DFT results

Tl$_{3}$Gd (Pm-3m)
functional: r2SCAN
volume per atom: 26.8 A^3/atom
observed: volume 25.79 Å³/atom (diffraction)

CrRh$_{2}$Ge (I4/mmm)
functional: r2SCAN
net spin moment: 0.00 μB/atom

IrCr$_{3}$O$_{6}$F$_{2}$ (Cmmm)
functional: HSE06
bandgap calculated with the HSE06 hybrid functional: 0.48 eV

ordered Li$_{4}$Sn$_{0.5}$Si$_{0.5}$ (C2/m)
functional: r2SCAN
crystal density: 2.01 g/cc
formation energy with respect to competing phases: 19 meV/atom
E$_{coh}$ per atom: 2.36 eV/atom
DOS at the Fermi level: 0.13 per eV per atom

IrAu$_{2}$MgO$_{4}$ (P2/m)
functional: r2SCAN
remark: the magnetic order is undecided
maximum local magnetic moment: 0.32 Bohr magnetons
absolute spin polarisation at the Fermi level: 62 %

La2ZnBi4 (P-4m2)
functional: r2SCAN
volume per atom: 31.0 A^3/atom

NaZr2N3 (P-3m1)
functional: r2SCAN
computed minimum direct energy gap: 2.77 eV

Na$_{3}$BO$_{3}$ (P-62m)
functional: r2SCAN
crystal density: 2.73 g/cc
formation energy with respect to competing phases: 47 meV/atom
E$_{coh}$ per atom: 4.66 eV/atom

Rb2TiTeS2 (C2/m)
functional: HSEsol
volume per atom: 32.1 A^3/atom

PtFeF$_{5}$ (P-1)
functional: r2SCAN+U
crystal density: 5.94 g/cc
formation energy with respect to competing phases: 68 meV/atom

PdMgP (Pnma)
functional: r2SCAN
volume per atom: 15.7 A^3/atom

Ru2VGa (R-3m), no spin
functional: r2SCAN
crystal density: 9.99 g/cc
E$_{coh}$ per atom: 5.49 eV/atom